Task: estimate the BEEF-vdW result for tetragonal Zn2OS [No. 122].
Answer: ΔEf -1.13 eV atom⁻¹

Task: estimate the hybrid DFT (HSE06) result for tetragonal SnCd4Se5 [No. 82].
Answer: volume per atom 30.7 Å^3/atom

Task: estimate the RPA@r²SCAN result for rhombohedral BaBi2B2O7 [No. 155] (remark: doubtful: it includes the strain energy of another functional's geometry).
Answer: ΔEf -2.17 eV atom⁻¹

Q: What does MACE-MPA-0 (machine-learned potential) give for orthorhombic MgScAlO4 [No. 74] (remark: without LO-TO splitting)?
A: The maximum zone-center phonon frequency (no LO-TO splitting) is 656 1/cm.
Measurements on MgScAlO4 (alloy, R-3m) find a highest zone-centre phonon of 840 cm⁻¹ (polarised Raman scattering).

Task: estimate the DFT-PBEsol result for rhombohedral Ga2Al5As2Sb5 [No. 160] (under uniaxial strain of +2.4% in the [0001] direction).
Answer: minimum optical phonon frequency ω_min at the Γ point (imaginary modes negative) 28.71 1/cm

Q: What does DFT-PBEsol give for trigonal MgPd3Ni2 [No. 164]?
A: The volume per atom is 13.4 Å^3/atom.

Task: estimate the evGW@r²SCAN result for rhombohedral BaMg2Sb2O8 [No. 148].
Answer: computed lowest direct band-gap energy E_dir 5.363 eV

Task: estimate the hybrid DFT (HSE06) result for tetragonal CaMgLaAg [No. 99] (remark: without LO-TO splitting).
Answer: maximum zone-center phonon frequency (no LO-TO splitting) 196 1/cm

Task: estimate the DFT-PBEsol result for monoclinic SiO2 [No. 5] (under uniaxial strain of -1.5% in the [100] direction).
Answer: E(ε) − E(0) 0.681 meV per atom and stress along the uniaxial loading direction (positive for tension) -0.826 GPa

Q: What does MACE-MPA-0 (machine-learned potential) give for tetragonal CoPdP [No. 129]?
A: The volume per atom is 12.7 Å^3/atom.

Q: What does DFT (r2SCAN) give for MgFePt2 [P4/mmm] (-0.5% biaxial strain in the (001) plane)?
A: The volume per atom is 14.6 Å^3/atom.

Task: estimate the DFT-PBEsol result for rhombohedral TlGeI3 [No. 148].
Answer: computed energy gap 1.64 eV

Task: estimate the DFT-PBEsol result for In6WO12 [R-3] (-3.6% uniaxial strain along [0001], other dimensions held) (remark: without LO-TO splitting).
Answer: maximum zone-center phonon frequency (no LO-TO splitting) 842 1/cm

Task: estimate the DFT (LDA) result for cubic V2MoCr [No. 216] ((001) in-plane biaxial strain of +3%).
Answer: volume per atom 13.2 Å^3/atom

Q: What does DFT (r2SCAN) give for LaGaSi2 [P-3m1] (on the lattice of LaAlSi2)?
A: The electronic density of states near the Fermi level (within about 0.2 eV) is 0.377 states/eV per atom.

Task: estimate the DFT (LDA) result for Sc2SeO [R-3m].
Answer: electronic density of states near the Fermi level (within about 0.4 eV) 0.350 states/eV per atom

Q: What does GFN1-xTB (tight binding) give for trigonal Ga5Al3P5As3 [No. 156]?
A: The volume per atom is 22.4 Å^3/atom.

Task: estimate the MACE-MPA-0 (machine-learned potential) result for rhombohedral Y2In2AlN5 [No. 166].
Answer: minimum optical phonon frequency ω_min at the Γ point (imaginary modes negative) 68.05 1/cm

Q: What does DFT (LDA) give for trigonal MoGeC2 [No. 156]?
A: The volume per atom is 12.1 Å^3/atom.

Task: estimate the AM05 result for tetragonal ZrNi5As [No. 123] (remark: doubtful: it includes the strain energy of another functional's geometry).
Answer: ΔEf -0.35 eV atom⁻¹

Q: What does SevenNet-l3i5+D3(BJ) (machine-learned potential) give for triclinic HgGaAlTe2SSe [No. 1]?
A: The modulus of rigidity (Hill average) is 15.36 GPa, the E_Hill is 40.16 GPa, the frequency of the highest optical mode at Γ in the computed cell is 409.2 1/cm, the HgGaAlS3Se–HgGaAlTe3Se mixing energy (P1 endmembers as reference) is 11.48 meV per atom, the ν_VRH is 0.307 and the isotropic aggregate VP is 3.131 km/s.

Task: estimate the DFT (r2SCAN) result for orthorhombic LaWO4 [No. 65] (same cell size and shape as ScWO4).
Answer: minimum optical phonon frequency ω_min at the Γ point (imaginary modes negative) -286.5 1/cm

Task: estimate the DFT (r2SCAN) result for hexagonal CuAg [No. 191].
Answer: ΔEf 0.24 eV atom⁻¹

Task: estimate the CHGNet 0.3.0 (machine-learned potential) result for magnetite (Fe3O4) (remark: without LO-TO splitting).
Answer: maximum zone-center phonon frequency (no LO-TO splitting) 707 1/cm
When it is measured, the highest zone-centre phonon is 664.9 cm⁻¹ (magnetite, A1g Raman mode, Lorentzian fit, Raman spectroscopy).